Computed values

orthorhombic RhBaGe<sub>2</sub> (space group Cmcm, #63)
functional: DFT (r2SCAN)
volume: 23 Å³/atom

monoclinic ordered Mg<sub>2.5</sub>Zn<sub>2.5</sub>Rh (space group C2/m, #12)
functional: DFT (r2SCAN)
volume: 17 Å³/atom

orthorhombic AmCu<sub>2</sub>Sr<sub>2</sub>TlO<sub>7</sub> (space group Pmm2, #25)
functional: r2SCAN+U
volume: 14 Å³/atom

hexagonal Sn<sub>2</sub>Al<sub>3</sub>CuCa<sub>3</sub> (space group P-62m, #189)
functional: DFT (r2SCAN)
volume: 23 Å³/atom

tetragonal RhRu<sub>2</sub>V (space group P4/mmm, #123)
functional: DFT (r2SCAN)
volume: 13 Å³/atom

monoclinic Pu<sub>3</sub>Rb<sub>2</sub>S<sub>6</sub> (space group C2/m, #12)
functional: r2SCAN+rVV10
volume: 30 Å³/atom

orthorhombic Ni<sub>3</sub>CuO<sub>6</sub> (space group Cmmm, #65)
functional: r2SCAN+U
volume: 9 Å³/atom

tetragonal ordered Zn<sub>3</sub>Ga<sub>0.5</sub>Al<sub>0.5</sub> (space group P4/mmm, #123)
functional: DFT (r2SCAN)
volume: 15 Å³/atom

tetragonal thallium monotelluride (space group I4/mcm, #140)
functional: r2SCAN+rVV10
volume: 33 Å³/atom
experiment: volume = 32.37 Å³/atom (diffraction)

W5Sb4 (space group I4/m)
functional: DFT (r2SCAN)
volume: 20 Å³/atom

monoclinic CrLa<sub>2</sub>N<sub>3</sub> (space group C2/c, #15)
functional: DFT (r2SCAN)
volume: 15 Å³/atom

tetragonal Na<sub>2</sub>RbPS<sub>4</sub> (space group P-42<sub>1</sub>c, #114)
functional: r2SCAN+rVV10
volume: 24 Å³/atom

triclinic Fr<sub>3</sub>Te<sub>2</sub>Se<sub>2</sub> (space group P-1, #2)
functional: r2SCAN+rVV10
volume: 45 Å³/atom

Ca3YPu2N6 (space group C2/m)
functional: DFT (r2SCAN)
volume: 15 Å³/atom

monoclinic CaGeSi (space group P2/m, #10)
functional: DFT (r2SCAN)
volume: 23 Å³/atom

rhombohedral LaCaON (space group R3m, #160)
functional: DFT (r2SCAN)
volume: 17 Å³/atom

hexagonal ZrHfAsP (space group P-6m2, #187)
functional: DFT (r2SCAN)
volume: 19 Å³/atom

cubic Ni<sub>6</sub>Y<sub>12</sub>Ge (space group Im-3, #204)
functional: DFT (r2SCAN)
volume: 24 Å³/atom

LaRh2Ga2 (space group I4/mmm)
functional: DFT (r2SCAN)
volume: 19 Å³/atom

orthorhombic AuK<sub>2</sub>P (space group Cmcm, #63)
functional: r2SCAN+rVV10
volume: 27 Å³/atom
experiment: volume = 27.90 Å³/atom (diffraction)

orthorhombic manganese metagermanate (space group Pmma, #51)
functional: r2SCAN+U
volume: 10 Å³/atom
experiment: MnGeO3 (Pbca): volume = 12.07 Å³/atom (diffraction)

Cu2(OH)3Cl (space group Pnma)
functional: r2SCAN+U
volume: 10 Å³/atom
experiment: volume = 10.48 Å³/atom (diffraction)

tetragonal Ga<sub>6</sub>Zn<sub>2</sub>Sr (space group P4/mmm, #123)
functional: DFT (r2SCAN)
volume: 20 Å³/atom

trigonal Al<sub>2</sub>Pd<sub>3</sub>NiLa<sub>2</sub> (space group P3m1, #156)
functional: DFT (r2SCAN)
volume: 20 Å³/atom

triclinic Sn<sub>3</sub>AuCu (space group P-1, #2)
functional: DFT (r2SCAN)
volume: 22 Å³/atom

hexagonal IrScGe (space group P-62m, #189)
functional: DFT (r2SCAN)
volume: 16 Å³/atom

tetragonal RuLa<sub>3</sub>Te<sub>2</sub> (space group I4/mmm, #139)
functional: r2SCAN+rVV10
volume: 32 Å³/atom

tetragonal ZnPt<sub>6</sub>Y (space group P4/mmm, #123)
functional: DFT (r2SCAN)
volume: 16 Å³/atom

Tl4H4Te2O10·10H2O (space group P-1)
functional: r2SCAN+rVV10
volume: 10 Å³/atom

monoclinic GaNa<sub>3</sub>Se<sub>3</sub> (space group P2<sub>1</sub>/c, #14)
functional: r2SCAN+rVV10
volume: 25 Å³/atom

FeNpO4 (space group P21/c)
functional: r2SCAN+U
volume: 13 Å³/atom

tetragonal Cu<sub>3</sub>NiZr<sub>2</sub>Si<sub>4</sub> (space group P-4m2, #115)
functional: DFT (r2SCAN)
volume: 14 Å³/atom